Calculated properties

Task: estimate the GGA-PBEsol result for CaMnCr2O6 (space group Amm2, #38).
Answer: volume 11.7 Å³/atom

Measurements on LaAs (Fm-3m) find a volume of 28.72 Å³/atom (diffraction).
Q: What does r2SCAN+rVV10 give for CsCl-type lanthanum monoarsenide?
A: The volume is 25.9 Å³/atom.

Task: estimate the r2SCAN+rVV10 result for P5Te (space group C2/m, #12).
Answer: volume 22.5 Å³/atom

Task: estimate the r²SCAN result for Mg5Tl (space group Cm, #8) (NM calculation).
Answer: volume 23.3 Å³/atom

Task: estimate the r2SCAN+rVV10 result for TlMn3AlO8 (space group R3m, #160).
Answer: volume 14.2 Å³/atom

Q: What does r2SCAN+rVV10 give for FrIF (space group I4/mmm, #139)?
A: The volume is 34.8 Å³/atom.

Task: estimate the r²SCAN result for Hf2Zr2Ag5 (space group I4/mmm, #139) (NM calculation).
Answer: volume 19.7 Å³/atom

Task: estimate the GGA-PBE result for NaBrF2 (space group I-4m2, #119).
Answer: volume 25.2 Å³/atom